Experimentally, Ta2O5 (phase not stated) has a formation enthalpy of -2090.9 kJ/mol (298 K). Within SevenNet-l3i5 (machine-learned potential), Ta2O5 (Cmmm) is found to have an enthalpy of formation of -2.8 eV per atom.

Within r2SCAN+rVV10, monoclinic PbHg₂S₂Se (C2) is found to have an enthalpy of formation of -0.4 eV per atom.

ScNi5 (P6/mmm) was studied in DFT (r2SCAN) (remark: doubtful: it includes the strain energy of another functional's geometry), where its enthalpy of formation equals -0.3 eV per atom.

IrCo2CuAl4 (R-3m) was studied in MACE-MPA-0 (machine-learned potential), where its enthalpy of formation equals -0.6 eV per atom.

monoclinic Sr₃SnGe₅P₆ (Cm) was studied in SCAN (remark: doubtful: it includes the strain energy of another functional's geometry), where its enthalpy of formation equals -0.5 eV per atom.

Within DFT (PBEsol), orthorhombic Lu₄PdPtN₄ (Cmmm) is found to have an enthalpy of formation of -1.6 eV per atom.

Within AM05, BaRh3Cd2 (P6/mmm) is found to have an enthalpy of formation of 0.0 eV per atom.

tetragonal B₄P₃Bi (I-42m) was studied in DFT (r2SCAN), where its enthalpy of formation equals -0.1 eV per atom.

Within hybrid DFT (HSE06), monoclinic Co₃Pt₃Cu (Cm) (remark: doubtful: it includes the strain energy of another functional's geometry) is found to have an enthalpy of formation of -0.3 eV per atom.

Ru4IrRhSi2 (P-4m2) was studied in DFT (r2SCAN), where its enthalpy of formation equals 0.0 eV per atom.

monoclinic Ge₂BiSbSe₆ (Cm) was studied in DFT (PBEsol), where its enthalpy of formation equals -0.2 eV per atom.

monoclinic Co₂CuSn₄ (C2/m) was studied in hybrid DFT (HSE06) (remark: doubtful: it includes the strain energy of another functional's geometry), where its enthalpy of formation equals 0.4 eV per atom.

In experiments on YAs (Fm-3m), the formation enthalpy is -324 kJ/mol, or -1.68 eV/atom (298 K, thermochemical tables). CsCl-type YAs (Pm-3m) was studied in rMS-RPBEl, where its enthalpy of formation equals -1.1 eV per atom.

Pb4SiGe3 (R3m) was studied in hybrid DFT (HSE06) (remark: doubtful: it includes the strain energy of another functional's geometry), where its enthalpy of formation equals 0.3 eV per atom.

Within r2SCAN+D3(BJ), trigonal KGeBiI₆ (P312) (remark: doubtful: it includes the strain energy of another functional's geometry) is found to have an enthalpy of formation of -0.9 eV per atom.

Within DFT (PBEsol), triclinic ZrTi₂Pt₂NiGe₃ (P1) (P1 ordering, 56% unlike pairs) is found to have an enthalpy of formation of -0.9 eV per atom.